Simulation summary

TlAgSe in Pnma, no. 62; r2SCAN+SOC (remark: doubtful); reciprocal of the direction-averaged inverse hole effective mass 0.593 m_0
NbAlBa2O6 in P4/mmm, no. 123; PBE; compression modulus 152 GPa
ordered Ge0.25Si0.75 in P-4m2, no. 115, (100) in-plane biaxial strain of +2%, no out-of-plane cell relaxation; GFN1-xTB (tight binding) (remark: without LO-TO splitting); highest optical phonon frequency at Γ 408 cm-1; vs experimental value: Ge0.25Si0.75 (diamond-type random alloy, Fd-3m): highest zone-centre phonon = 502 cm⁻¹ (film, 300 K, Raman scattering)
InNi2Sb in Fm-3m, no. 225, pressurized to 4 GPa; r2SCAN; electronic DOS in a window of about ±0.2 eV centered on the Fermi energy 0.458 states/eV per atom; average Fermi velocity 4.679 10⁵ m/s
wurtzite GaAs in P6_3mc, no. 186; SCAN; volume per atom 23 Å^3/atom; vs experimental value: GaAs (F-43m): volume = 22.59 Å³/atom (diffraction)
NiCo4Ge in P-6m2, no. 187, pressurized to 5 GPa; LDA; electronic DOS in a window of about ±0.2 eV centered on the Fermi energy 1.408 states/eV per atom; spin polarization around the Fermi energy -66.93 %; max. atomic spin moment ms 1.350 Bohr magnetons
ZrNCl, sheet, +0.75% uniaxial strain in its plane, at right angles to a shortest lattice vector; PBEsol; E_strain 0.327 meV per atom; uniaxial stress (tension positive) 0.949 N/m
NbYO2S2 in P-4m2, no. 115; r2SCAN; theoretical minimum direct energy gap 0.398 eV